Relaxed structures from a DFT study of vanadium (V, which isn't a vacancy) on B's site in BN (F-43m)

They can include metastable forms and reference structures, such as a clean host or a free molecule. Learned potentials proposed many of the starting structures, and made any amorphous part.

A periodic cell (B139N140V, charge +1, atomic moments summing to 0.9 μB), relaxed in r2SCAN:
280
Lattice="0 -10.829 -7.2194 10.829 7.2194 0 7.2194 0 10.829" pbc="T T T"
N 2.737 -8.09 -6.315
N 1.024 -9.778 -6.195
N 9.803 -4.661 -6.195
B 3.625 -9.017 -5.408
B 1.814 -7.2 -5.408
B 5.415 -7.22 -5.413
B 7.205 -5.423 -5.408
B 8.98 -3.612 -5.37
B 10.833 -1.747 -5.364
N 2.729 -9.923 -4.489
N 0.905 -8.089 -4.483
N 4.517 -8.12 -4.507
N 2.713 -6.311 -4.51
N 6.314 -6.32 -4.507
N 4.516 -4.51 -4.513
N 8.1 -4.516 -4.489
N 6.317 -2.705 -4.512
N 9.927 -2.705 -4.51
B 1.809 -9.015 -3.594
B 3.612 -7.217 -3.607
B 7.218 -7.223 -3.605
B 1.807 -5.414 -3.61
B 5.413 -5.414 -3.607
B 9.019 -5.423 -3.593
B 3.614 -3.611 -3.612
B 7.207 -3.607 -3.597
B 10.827 -3.609 -3.601
B 5.417 -1.804 -3.611
B 9.018 -1.797 -3.601
B 10.827 0.019 -3.593
N 2.709 -8.117 -2.702
N 6.318 -8.123 -2.704
N 4.513 -6.317 -2.707
N 8.12 -6.32 -2.701
N 2.712 -4.517 -2.71
N 6.313 -4.51 -2.704
N 9.925 -4.513 -2.706
N 4.518 -2.71 -2.71
N 8.12 -2.705 -2.705
N 11.73 -2.705 -2.708
N 6.316 -0.902 -2.707
N 9.924 -0.899 -2.704
N 8.119 0.901 -2.707
N 11.731 0.911 -2.699
B 3.609 -9.023 -1.804
B 5.416 -7.217 -1.807
B 3.613 -5.418 -1.804
B 7.219 -5.41 -1.804
B 10.83 -5.415 -1.802
B 1.812 -3.628 -1.811
B 5.417 -3.611 -1.802
B 9.023 -3.607 -1.801
B 12.631 -3.61 -1.805
B 3.626 -1.814 -1.81
B 7.219 -1.803 -1.801
B 10.826 -1.802 -1.802
B 5.417 0 -1.805
B 9.02 0.001 -1.802
B 12.633 0.004 -1.8
B 7.217 1.801 -1.806
B 10.826 1.805 -1.801
N 1.023 -1.051 -1.024
N 4.51 -8.117 -0.906
N 8.124 -8.122 -0.903
N 2.707 -6.315 -0.901
N 6.319 -6.31 -0.909
N 9.927 -6.316 -0.903
N 4.519 -4.518 -0.901
N 8.123 -4.51 -0.903
N 11.731 -4.511 -0.903
N 2.736 -2.739 -0.904
N 6.317 -2.706 -0.901
N 9.926 -2.705 -0.902
N 13.53 -2.706 -0.908
N 4.513 -0.905 -0.903
N 8.12 -0.902 -0.9
N 11.729 -0.9 -0.903
N 6.315 0.9 -0.902
N 9.924 0.903 -0.901
N 8.117 2.701 -0.903
N 11.732 2.706 -0.901
N 9.922 4.5 -0.904
B 5.41 -9.015 -0.014
B 3.608 -7.215 -0.001
B 7.222 -7.202 -0.015
B 5.419 -5.413 -0.002
B 9.027 -5.41 -0.001
B 12.632 -5.415 -0.002
B 3.625 -3.626 0.003
B 7.221 -3.608 0.001
B 10.829 -3.607 0
B 14.424 -3.61 -0.014
B 1.854 -1.862 -0.003
B 5.418 -1.806 0.003
B 9.023 -1.804 0.002
B 12.628 -1.803 -0.002
B 3.617 -0.002 0.001
B 7.218 -0.002 0.002
B 10.826 0 0.001
B 5.413 1.8 -0.001
B 9.02 1.799 0.001
B 12.633 1.802 0.003
B 7.202 3.59 -0.001
B 10.827 3.596 0.002
B 8.973 5.358 0.004
V 10.828 7.218 0.002
N 6.315 -8.09 0.874
N 4.51 -6.31 0.9
N 8.125 -6.311 0.899
N 11.732 -6.316 0.901
N 2.708 -4.515 0.905
N 6.319 -4.511 0.903
N 9.928 -4.509 0.901
N 13.534 -4.512 0.9
N 4.515 -2.71 0.905
N 8.122 -2.707 0.903
N 11.731 -2.705 0.901
N 15.319 -2.703 0.88
N 2.708 -0.904 0.903
N 6.317 -0.904 0.905
N 9.926 -0.902 0.903
N 13.53 -0.898 0.899
N 4.51 0.9 0.904
N 8.119 0.9 0.904
N 11.729 0.903 0.903
N 6.308 2.697 0.904
N 9.923 2.703 0.906
N 8.091 4.479 0.906
N 11.732 4.501 0.907
B 7.216 -8.969 1.755
B 5.408 -7.2 1.797
B 9.032 -7.206 1.798
B 7.222 -5.409 1.803
B 10.831 -5.41 1.801
B 5.418 -3.61 1.807
B 9.025 -3.607 1.804
B 12.631 -3.608 1.802
B 16.2 -3.606 1.76
B 3.617 -1.812 1.812
B 7.221 -1.806 1.806
B 10.828 -1.804 1.805
B 14.423 -1.794 1.798
B 1.848 0.003 1.85
B 5.417 -0.004 1.808
B 9.023 -0.002 1.806
B 12.628 0.003 1.805
B 7.216 1.797 1.807
B 10.827 1.8 1.808
B 14.436 1.807 1.807
B 9.015 3.589 1.814
B 12.638 3.598 1.813
B 10.823 5.358 1.857
N 6.196 -9.78 2.585
N 8.126 -8.11 2.704
N 6.316 -6.312 2.706
N 9.932 -6.311 2.705
N 4.512 -4.511 2.708
N 8.124 -4.51 2.707
N 11.734 -4.51 2.705
N 15.339 -4.513 2.708
N 6.318 -2.708 2.709
N 9.928 -2.707 2.707
N 13.536 -2.704 2.705
N 4.514 -0.905 2.711
N 8.122 -0.903 2.709
N 11.731 -0.902 2.707
N 15.313 -0.87 2.704
N 6.315 0.899 2.71
N 9.925 0.9 2.709
N 13.528 0.91 2.708
N 8.117 2.698 2.713
N 11.729 2.704 2.712
N 9.923 4.48 2.737
N 13.536 4.51 2.71
N 11.729 6.316 2.71
B 9.075 -8.968 3.613
B 7.22 -7.205 3.608
B 10.847 -7.201 3.608
B 5.413 -5.41 3.611
B 9.028 -5.409 3.607
B 12.636 -5.41 3.607
B 7.221 -3.609 3.609
B 10.831 -3.608 3.607
B 14.431 -3.608 3.608
B 5.417 -1.808 3.611
B 9.025 -1.806 3.609
B 12.632 -1.802 3.609
B 16.194 -1.748 3.605
B 3.623 -0.002 3.624
B 7.22 -0.004 3.611
B 10.829 -0.001 3.611
B 14.422 0.019 3.61
B 5.419 1.803 3.614
B 9.024 1.798 3.614
B 12.63 1.806 3.613
B 10.828 3.592 3.628
B 14.439 3.607 3.613
B 12.638 5.408 3.619
N 8.124 -6.315 4.511
N 11.741 -6.308 4.512
N 6.317 -4.512 4.512
N 9.93 -4.511 4.51
N 13.539 -4.511 4.512
N 4.511 -2.709 4.512
N 8.123 -2.709 4.512
N 11.733 -2.707 4.51
N 15.34 -2.705 4.51
N 6.317 -0.905 4.514
N 9.927 -0.904 4.512
N 13.535 -0.899 4.511
N 17.143 -0.89 4.514
N 4.518 0.902 4.52
N 8.122 0.898 4.515
N 11.731 0.901 4.513
N 15.338 0.908 4.514
N 9.927 2.698 4.521
N 13.535 2.708 4.514
N 11.732 4.51 4.516
N 13.537 6.315 4.514
B 7.218 -5.414 5.411
B 10.834 -5.409 5.414
B 5.412 -3.611 5.413
B 9.026 -3.613 5.409
B 12.634 -3.607 5.414
B 7.22 -1.808 5.412
B 10.832 -1.805 5.41
B 14.432 -1.798 5.419
B 5.417 -0.003 5.416
B 9.026 -0.003 5.413
B 12.635 0.002 5.413
B 16.237 0.013 5.42
B 7.222 1.804 5.414
B 10.831 1.801 5.418
B 14.436 1.808 5.416
B 9.026 3.607 5.418
B 12.635 3.608 5.418
B 14.438 5.411 5.415
N 8.123 -4.52 6.309
N 6.316 -2.711 6.314
N 9.931 -2.712 6.311
N 8.123 -0.906 6.317
N 11.738 -0.903 6.311
N 15.34 -0.9 6.317
N 6.318 0.903 6.319
N 9.929 0.9 6.318
N 13.536 0.903 6.317
N 17.143 0.907 6.319
N 11.732 2.707 6.318
N 15.339 2.708 6.317
N 13.536 4.511 6.318
N 15.339 6.315 6.316
B 7.218 -3.628 7.203
B 9.031 -1.816 7.204
B 7.221 -0.002 7.212
B 10.843 -0.001 7.207
B 14.436 0.003 7.221
B 9.031 1.809 7.213
B 12.636 1.806 7.219
B 16.239 1.805 7.22
B 10.832 3.612 7.217
B 14.436 3.607 7.218
B 16.238 5.407 7.212
N 8.124 -2.74 8.093
N 6.318 -0.904 8.12
N 9.949 -0.908 8.1
N 8.122 0.902 8.121
N 11.734 0.902 8.12
N 9.928 2.709 8.121
N 13.536 2.707 8.121
N 17.143 2.703 8.12
N 15.339 4.51 8.121
B 7.223 -1.862 8.974
B 9.068 -0.005 8.981
B 10.837 1.81 9.018
B 12.634 3.61 9.02
B 16.236 3.597 9.019
B 14.431 5.409 9.018
N 9.929 0.902 9.928
N 11.734 2.709 9.925
N 13.534 4.51 9.925

A periodic cell (B63N64V, charge +2), relaxed in HSE06:
128
Lattice="-7.2194 0 7.2194 0 7.2194 7.2194 -7.2194 7.2194 0" pbc="T T T"
B -1.861 1.859 0.021
B -3.61 3.609 0.007
B -5.36 5.359 0.021
V -7.22 7.219 0.021
B -3.622 1.813 1.814
B -5.406 3.598 1.814
B -1.814 3.62 1.814
B -3.599 5.405 1.814
B -1.864 0.019 1.861
B -0.02 1.862 1.861
B -7.201 5.355 1.861
B -5.357 7.199 1.86
N -2.71 2.708 2.707
N -4.511 4.509 2.707
N -6.315 6.314 2.71
N -8.124 8.123 2.71
B -3.611 0.006 3.611
B -5.406 1.813 3.598
B -1.815 1.813 3.62
B -7.213 3.608 3.611
B -3.61 3.609 3.61
B -0.007 3.61 3.611
B -9.026 5.412 3.623
B -5.406 5.404 3.62
B -1.814 5.405 3.598
B -7.22 7.218 3.624
B -3.609 7.212 3.61
B -5.414 9.024 3.623
N -4.511 2.708 4.508
N -6.316 4.511 4.51
N -2.709 4.509 4.508
N -8.122 6.316 4.511
N -4.513 6.314 4.51
N -9.927 8.123 4.51
N -6.318 8.12 4.511
N -8.124 9.926 4.51
B -5.362 0.022 5.359
B -3.599 1.813 5.405
B -7.198 1.856 5.359
B -9.025 3.62 5.414
B -5.406 3.62 5.406
B -1.814 3.598 5.406
B -10.818 5.413 5.414
B -7.217 5.416 5.417
B -3.621 5.404 5.406
B -0.023 5.361 5.359
B -9.022 7.221 5.417
B -5.418 7.216 5.417
B -1.858 7.196 5.359
B -7.222 9.021 5.417
B -3.621 9.024 5.414
B -5.415 10.817 5.414
N -6.314 2.713 6.312
N -8.122 4.512 6.315
N -4.513 4.511 6.313
N -9.926 6.316 6.315
N -6.317 6.316 6.315
N -2.715 6.312 6.311
N -11.725 8.125 6.311
N -8.122 8.121 6.315
N -4.514 8.12 6.315
N -9.927 9.925 6.313
N -6.318 9.925 6.315
N -8.126 11.724 6.311
B -5.359 1.86 7.198
B -7.219 3.624 7.218
B -3.61 3.609 7.212
B -9.022 5.416 7.221
B -5.418 5.416 7.217
B -1.862 5.358 7.198
B -10.814 7.219 7.218
B -7.22 7.218 7.219
B -3.626 7.218 7.218
B -9.022 9.021 7.217
B -5.418 9.02 7.221
B -7.221 10.813 7.218
N -8.125 2.712 8.123
N -9.927 4.511 8.121
N -6.318 4.512 8.119
N -11.725 6.313 8.123
N -8.122 6.316 8.12
N -4.514 6.316 8.12
N -9.926 8.121 8.12
N -6.318 8.121 8.119
N -2.714 8.124 8.123
N -11.716 9.941 8.121
N -8.122 9.925 8.12
N -4.513 9.926 8.121
N -9.943 11.715 8.121
N -6.315 11.725 8.123
N -13.425 8.23 8.221
N -8.234 13.426 8.221
B -5.414 3.622 9.025
B -7.222 5.416 9.021
B -3.624 5.412 9.025
B -9.022 7.216 9.021
B -5.418 7.221 9.021
B -10.816 9.024 9.025
B -7.218 9.02 9.021
B -9.026 10.815 9.025
N -8.124 4.511 9.924
N -9.927 6.314 9.924
N -6.318 6.316 9.923
N -11.717 8.121 9.94
N -8.122 8.121 9.923
N -4.513 8.123 9.924
N -13.536 9.94 9.94
N -9.926 9.925 9.925
N -6.316 9.926 9.924
N -11.733 11.731 9.925
N -8.123 11.716 9.94
N -9.942 13.535 9.94
B -5.415 5.413 10.818
B -7.22 7.218 10.813
B -9.025 9.024 10.818
B -10.829 10.828 10.83
N -8.126 6.312 11.721
N -9.94 8.121 11.717
N -6.314 8.125 11.721
N -11.732 9.926 11.731
N -8.122 9.938 11.717
N -13.537 11.718 11.717
N -9.927 11.73 11.731
N -11.72 13.535 11.717
N -8.215 8.211 13.432
N -13.444 13.445 13.432
N -9.939 9.937 13.535
N -11.72 11.719 13.535

A periodic cell (B63N64V, charge +1, net moment 1 μB), relaxed in HSE06:
128
Lattice="-7.2194 0 7.2194 0 7.2194 7.2194 -7.2194 7.2194 0" pbc="T T T"
B -3.61 3.609 0.001
V -7.22 7.218 0.024
B -3.616 1.808 1.809
B -5.41 3.6 1.809
B -1.81 3.617 1.809
B -3.605 5.41 1.809
N -2.708 2.707 2.705
N -4.512 4.51 2.705
N -6.319 6.316 2.706
N -8.121 8.121 2.706
B -3.611 0.001 3.61
B -5.411 1.808 3.604
B -1.81 1.809 3.615
B -7.218 3.607 3.611
B -3.61 3.609 3.61
B -0.002 3.61 3.611
B -9.027 5.41 3.62
B -5.41 5.409 3.615
B -1.81 5.41 3.604
B -7.22 7.218 3.616
B -3.609 7.216 3.61
B -5.413 9.027 3.62
N -4.512 2.707 4.509
N -6.316 4.513 4.509
N -2.708 4.51 4.509
N -8.122 6.316 4.51
N -4.513 6.316 4.51
N -9.927 8.121 4.51
N -6.317 8.121 4.51
N -8.124 9.924 4.509
B -3.605 1.808 5.409
B -9.027 3.62 5.412
B -5.41 3.617 5.409
B -1.81 3.6 5.409
B -10.821 5.411 5.413
B -7.218 5.416 5.415
B -3.616 5.409 5.409
B -9.024 7.22 5.415
B -5.416 7.217 5.415
B -7.222 9.021 5.415
B -3.619 9.026 5.413
B -5.413 10.817 5.412
B -7.217 12.587 5.37
N -6.315 2.716 6.313
N -8.123 4.514 6.314
N -4.512 4.513 6.313
N -9.927 6.316 6.315
N -6.317 6.317 6.315
N -2.71 6.315 6.315
N -11.73 8.122 6.315
N -8.122 8.12 6.315
N -4.513 8.12 6.315
N -9.927 9.924 6.313
N -6.317 9.922 6.314
N -8.124 11.721 6.313
B -5.368 1.855 7.219
B -7.219 3.621 7.219
B -3.61 3.609 7.216
B -9.024 5.417 7.221
B -5.416 5.416 7.217
B -10.823 7.219 7.219
B -7.22 7.218 7.219
B -3.617 7.218 7.219
B -9.024 9.021 7.217
B -5.416 9.02 7.221
B -7.221 10.816 7.219
B -9.071 12.582 7.219
B -5.371 12.584 7.213
N -8.124 2.716 8.121
N -9.928 4.513 8.121
N -6.317 4.514 8.12
N -11.73 6.316 8.118
N -8.122 6.317 8.12
N -4.513 6.316 8.12
N -9.927 8.121 8.12
N -6.317 8.12 8.12
N -2.71 8.121 8.118
N -11.711 9.948 8.122
N -8.123 9.922 8.12
N -4.512 9.924 8.121
N -9.948 11.708 8.122
N -6.316 11.721 8.121
N -13.414 8.265 8.237
N -8.245 13.392 8.237
B -5.412 3.622 9.027
B -7.221 5.417 9.023
B -3.621 5.41 9.026
B -9.024 7.218 9.023
B -5.416 7.219 9.023
B -10.819 9.027 9.026
B -7.218 9.02 9.023
B -9.027 10.815 9.027
B -7.216 1.857 9.07
B -12.591 7.22 9.066
B -1.849 7.217 9.066
B -7.223 12.579 9.07
N -8.124 4.513 9.925
N -9.927 6.316 9.924
N -6.317 6.316 9.924
N -11.715 8.123 9.942
N -8.123 8.121 9.924
N -4.513 8.121 9.924
N -13.536 9.949 9.946
N -9.927 9.925 9.926
N -6.316 9.924 9.925
N -11.732 11.732 9.926
N -8.123 11.708 9.946
N -9.944 13.534 9.942
B -5.414 5.411 10.82
B -7.22 7.218 10.822
B -9.026 9.026 10.82
B -10.83 10.828 10.83
N -8.122 6.315 11.726
N -9.942 8.122 11.715
N -6.318 8.121 11.726
N -11.732 9.925 11.73
N -8.123 9.945 11.711
N -13.536 11.711 11.711
N -9.927 11.731 11.73
N -11.717 13.534 11.715
B -9.063 7.22 12.594
B -5.377 7.217 12.594
B -7.223 9.069 12.59
N -8.233 8.25 13.421
N -13.426 13.406 13.421
N -9.946 9.946 13.534
N -11.713 11.71 13.534
B -9.069 9.072 14.433

A periodic cell (B63N64V, net moment 2 μB), relaxed in HSE06 with forces of up to 0.31 eV/Å left:
128
Lattice="-7.2194 0 7.2194 0 7.2194 7.2194 -7.2194 7.2194 0" pbc="T T T"
V -7.22 7.218 0.013
B -1.805 3.61 1.805
B -3.609 5.414 1.804
N -2.707 2.706 2.705
N -4.513 4.512 2.705
N -6.32 6.319 2.705
N -8.119 8.119 2.705
B -3.611 3.609 3.609
B -5.415 5.413 3.611
B -1.805 5.414 3.608
B -7.22 7.218 3.611
B -3.61 7.221 3.611
B -9.024 9.023 3.611
B -5.41 9.028 3.618
B -7.218 10.829 3.61
N -4.513 2.706 4.511
N -6.316 4.511 4.511
N -2.708 4.512 4.51
N -8.123 6.315 4.511
N -4.513 6.314 4.51
N -9.926 8.122 4.511
N -6.317 8.121 4.511
N -8.124 9.925 4.511
B -5.415 3.61 5.414
B -1.806 3.607 5.414
B -7.219 5.414 5.415
B -3.612 5.414 5.414
B -9.025 7.219 5.415
B -5.415 7.218 5.415
B -10.828 9.022 5.415
B -7.221 9.023 5.414
B -3.619 9.028 5.41
B -5.41 10.82 5.41
N -6.32 2.707 6.317
N -8.123 4.512 6.314
N -4.513 4.512 6.313
N -9.926 6.315 6.315
N -6.317 6.316 6.315
N -2.708 6.318 6.317
N -11.732 8.119 6.317
N -8.122 8.121 6.316
N -4.514 8.122 6.315
N -9.927 9.925 6.313
N -6.318 9.925 6.314
N -8.12 11.73 6.317
B -7.219 3.61 7.22
B -9.024 5.413 7.22
B -5.415 5.414 7.219
B -10.828 7.219 7.219
B -7.22 7.218 7.219
B -3.612 7.218 7.219
B -9.025 9.023 7.218
B -5.415 9.024 7.22
B -12.597 9.061 7.242
B -10.829 10.828 7.221
B -7.22 10.827 7.22
B -3.61 10.828 7.216
B -9.062 12.595 7.242
N -8.12 2.707 8.117
N -9.927 4.511 8.121
N -6.316 4.513 8.121
N -11.731 6.318 8.117
N -8.122 6.316 8.12
N -4.514 6.315 8.121
N -9.926 8.122 8.122
N -6.318 8.121 8.119
N -2.709 8.118 8.118
N -8.124 9.924 8.12
N -4.513 9.925 8.121
N -11.706 9.953 8.122
N -9.953 11.704 8.123
N -6.32 11.731 8.118
N -13.392 8.266 8.264
N -8.268 13.389 8.265
B -7.221 5.413 9.024
B -9.024 7.217 9.024
B -5.416 7.219 9.024
B -10.822 9.028 9.029
B -7.219 9.023 9.024
B -3.611 9.023 9.024
B -12.63 10.836 9.029
B -9.03 10.819 9.029
B -5.415 10.826 9.024
B -10.838 12.628 9.029
B -12.595 7.243 9.062
B -14.414 9.063 9.063
B -7.245 12.593 9.063
B -9.064 14.413 9.062
N -8.124 4.511 9.925
N -9.927 6.315 9.924
N -6.316 6.315 9.923
N -8.123 8.122 9.924
N -4.513 8.122 9.924
N -9.927 9.925 9.925
N -6.316 9.925 9.925
N -11.732 11.731 9.925
N -11.705 8.122 9.952
N -13.535 9.952 9.952
N -8.125 11.704 9.952
N -9.954 13.534 9.951
B -7.22 7.218 10.827
B -9.029 9.028 10.821
B -5.415 9.022 10.828
B -10.829 10.828 10.829
B -7.222 10.828 10.829
B -12.63 12.628 10.822
B -9.03 12.629 10.838
B -10.83 14.436 10.83
N -8.12 6.318 11.728
N -9.952 8.124 11.705
N -6.32 8.119 11.728
N -11.732 9.926 11.73
N -8.124 9.951 11.705
N -13.535 11.705 11.705
N -9.928 11.73 11.73
N -11.707 13.533 11.704
B -9.061 7.243 12.596
B -7.245 9.06 12.596
B -9.03 10.836 12.63
B -14.414 12.596 12.596
B -10.821 12.629 12.629
B -12.598 14.413 12.596
N -8.264 8.262 13.391
N -13.395 13.394 13.391
N -9.952 9.951 13.533
N -11.707 11.706 13.533
B -9.063 9.061 14.412
B -12.597 12.595 14.411

A periodic cell (B63N64V, charge -1, net moment 3 μB), relaxed in HSE06:
128
Lattice="-7.2194 0 7.2194 0 7.2194 7.2194 -7.2194 7.2194 0" pbc="T T T"
N -2.707 2.706 2.707
N -4.513 4.512 2.707
N -6.321 6.32 2.71
N -8.119 8.117 2.71
B -5.418 1.801 3.616
B -3.61 3.609 3.611
B -5.419 5.418 3.609
B -1.803 5.417 3.616
B -7.22 7.218 3.608
B -9.021 9.019 3.609
B -5.412 9.027 3.615
N -4.513 2.705 4.514
N -6.318 4.513 4.511
N -2.707 4.512 4.514
N -8.123 6.315 4.513
N -4.514 6.316 4.512
N -9.926 8.12 4.512
N -6.317 8.122 4.513
N -8.122 9.924 4.511
B -5.419 3.609 5.418
B -7.221 5.413 5.414
B -3.61 5.418 5.418
B -9.025 7.217 5.414
B -5.415 7.219 5.415
B -10.83 9.019 5.418
B -7.219 9.023 5.414
B -9.021 10.828 5.418
N -6.323 2.712 6.319
N -8.124 4.515 6.315
N -4.514 4.513 6.316
N -9.924 6.315 6.316
N -6.318 6.317 6.317
N -2.711 6.323 6.319
N -11.729 8.114 6.319
N -8.121 8.12 6.317
N -4.516 8.122 6.316
N -9.926 9.924 6.316
N -6.316 9.922 6.315
N -8.116 11.725 6.319
B -7.223 3.61 7.223
B -9.026 5.412 7.222
B -5.415 5.414 7.221
B -10.83 7.215 7.223
B -7.22 7.218 7.221
B -3.61 7.222 7.223
B -9.025 9.023 7.221
B -5.414 9.024 7.222
B -10.83 10.828 7.226
B -7.217 10.827 7.223
B -12.607 9.053 7.255
B -9.053 12.603 7.255
N -8.122 2.717 8.119
N -9.926 4.513 8.123
N -6.317 4.515 8.123
N -11.723 6.317 8.119
N -8.122 6.317 8.121
N -4.516 6.316 8.122
N -9.924 8.121 8.122
N -6.318 8.12 8.122
N -2.717 8.12 8.119
N -8.123 9.922 8.123
N -4.513 9.924 8.123
N -11.705 9.953 8.123
N -9.954 11.703 8.123
N -6.318 11.719 8.119
N -13.387 8.275 8.267
N -8.272 13.381 8.267
B -9.022 3.611 9.024
B -10.829 5.417 9.024
B -7.221 5.413 9.027
B -12.615 7.246 9.041
B -9.025 7.218 9.027
B -5.415 7.219 9.027
B -14.413 9.044 9.041
B -10.824 9.026 9.03
B -7.219 9.024 9.027
B -3.611 9.02 9.023
B -12.631 10.834 9.03
B -9.028 10.822 9.03
B -5.418 10.826 9.023
B -10.835 12.63 9.03
B -7.246 12.612 9.041
B -9.044 14.41 9.041
N -8.123 4.514 9.928
N -9.925 6.316 9.928
N -6.317 6.316 9.926
N -11.708 8.122 9.949
N -8.123 8.121 9.926
N -4.514 8.121 9.928
N -9.928 9.927 9.924
N -6.317 9.923 9.928
N -11.731 11.729 9.924
N -9.951 13.534 9.949
N -13.536 9.95 9.95
N -8.123 11.706 9.95
B -10.834 7.226 10.827
B -7.22 7.218 10.836
B -9.031 9.031 10.821
B -14.432 10.824 10.827
B -10.83 10.828 10.83
B -7.227 10.832 10.827
B -12.628 12.626 10.821
B -9.028 12.629 10.834
B -10.825 14.43 10.827
N -8.118 6.321 11.735
N -9.959 8.127 11.698
N -6.322 8.116 11.735
N -11.732 9.925 11.728
N -8.127 9.959 11.698
N -13.532 11.698 11.698
N -9.927 11.731 11.728
N -11.7 13.53 11.698
B -9.065 7.261 12.603
B -10.838 9.033 12.632
B -7.261 9.066 12.603
B -12.625 10.819 12.632
B -9.034 10.837 12.632
B -14.398 12.591 12.603
B -10.821 12.623 12.632
B -12.594 14.396 12.603
N -8.308 8.312 13.371
N -13.351 13.344 13.371
N -9.962 9.96 13.536
N -11.698 11.696 13.536
V -7.22 7.218 14.379
B -9.052 9.053 14.418
B -10.829 10.828 14.433
B -12.607 12.603 14.418

A periodic cell (B63N64V, charge -2, net moment 4 μB), relaxed in HSE06 with forces of up to 0.13 eV/Å left:
128
Lattice="-7.2194 0 7.2194 0 7.2194 7.2194 -7.2194 7.2194 0" pbc="T T T"
N -2.707 2.705 2.705
N -4.514 4.512 2.704
N -6.321 6.319 2.713
N -8.119 8.117 2.711
B -3.61 3.61 3.609
B -5.42 5.422 3.608
B -7.219 7.217 3.606
B -9.018 9.019 3.608
N -4.513 2.706 4.511
N -6.317 4.512 4.511
N -2.707 4.512 4.512
N -8.124 6.314 4.513
N -4.515 6.316 4.511
N -9.926 8.12 4.511
N -6.317 8.121 4.513
N -8.122 9.923 4.511
B -5.418 3.607 5.419
B -7.221 5.412 5.413
B -3.611 5.422 5.42
B -9.026 7.217 5.413
B -5.413 7.219 5.412
B -10.832 9.02 5.419
B -7.218 9.024 5.412
B -9.017 10.827 5.421
N -6.32 2.715 6.316
N -8.124 4.513 6.314
N -4.514 4.512 6.315
N -9.925 6.314 6.314
N -6.318 6.316 6.316
N -2.72 6.319 6.318
N -11.726 8.117 6.317
N -8.122 8.119 6.316
N -4.516 8.122 6.314
N -9.927 9.924 6.315
N -6.316 9.922 6.314
N -8.119 11.717 6.318
B -7.222 3.606 7.222
B -9.027 5.411 7.22
B -5.412 5.412 7.221
B -10.833 7.215 7.223
B -7.22 7.218 7.22
B -3.608 7.216 7.218
B -9.027 9.025 7.221
B -5.414 9.024 7.218
B -10.829 10.829 7.228
B -7.221 10.829 7.219
B -9.034 12.623 7.245
B -12.607 9.053 7.256
N -8.12 2.719 8.119
N -9.926 4.512 8.121
N -6.316 4.513 8.122
N -11.72 6.319 8.118
N -8.122 6.316 8.12
N -4.516 6.314 8.122
N -9.925 8.122 8.122
N -6.319 8.119 8.12
N -2.715 8.117 8.117
N -8.124 9.922 8.122
N -4.514 9.923 8.121
N -11.701 9.955 8.122
N -9.958 11.7 8.122
N -6.321 11.719 8.118
N -13.365 8.3 8.283
N -8.291 13.363 8.289
B -9.019 3.609 9.021
B -10.83 5.421 9.02
B -7.22 5.411 9.027
B -12.624 7.246 9.029
B -9.027 7.218 9.028
B -5.413 7.216 9.027
B -14.409 9.042 9.035
B -10.827 9.028 9.032
B -7.223 9.025 9.027
B -3.61 9.018 9.02
B -12.628 10.83 9.032
B -9.031 10.824 9.03
B -5.421 10.827 9.019
B -10.834 12.625 9.029
B -7.25 12.618 9.039
B -9.043 14.402 9.044
N -8.123 4.512 9.925
N -9.927 6.316 9.925
N -6.316 6.314 9.924
N -8.124 8.122 9.924
N -4.514 8.12 9.925
N -9.928 9.925 9.926
N -6.318 9.923 9.926
N -11.732 11.729 9.926
N -11.704 8.122 9.954
N -13.536 9.954 9.955
N -8.123 11.701 9.955
N -9.956 13.533 9.954
B -9.018 5.421 10.83
B -10.831 7.227 10.83
B -7.224 7.214 10.835
B -12.629 9.028 10.832
B -9.033 9.028 10.826
B -5.418 9.02 10.833
B -14.431 10.827 10.831
B -10.831 10.826 10.83
B -7.229 10.83 10.828
B -12.63 12.624 10.826
B -9.029 12.627 10.833
B -10.828 14.428 10.829
N -8.12 6.319 11.718
N -9.957 8.123 11.7
N -6.32 8.118 11.729
N -11.732 9.925 11.73
N -8.125 9.957 11.699
N -13.535 11.7 11.699
N -9.928 11.729 11.729
N -11.702 13.531 11.7
B -9.03 7.244 12.628
B -10.834 9.028 12.629
B -7.261 9.061 12.608
B -12.629 10.825 12.629
B -9.034 10.831 12.629
B -14.414 12.626 12.627
B -10.826 12.623 12.631
B -12.599 14.395 12.607
N -8.299 8.315 13.362
N -13.35 13.356 13.363
N -9.961 9.957 13.535
N -11.7 11.697 13.535
V -7.225 7.214 14.415
B -9.039 9.048 14.41
B -10.832 10.827 14.43
B -12.618 12.622 14.414
